First-principles data

## Mo4As5P [Cm]
DFT-PBEsol results
formation enthalpy: -0.3 eV per atom

## Pt2Cu3 [P4/mmm]
AM05 results
remark: doubtful: it includes the strain energy of another functional's geometry
formation enthalpy: -0.1 eV per atom

## BaCaCdAs2 [Cmc2_1]
MACE-MPA-0 (machine-learned potential) results
formation enthalpy: -1.0 eV per atom

## SrWO4 [I41/amd]
DFT-PBEsol results
formation enthalpy: -2.7 eV per atom
expt.: SrWO4 (I41/a): formation enthalpy -1639 kJ/mol (298 K, Barin's thermochemical tables)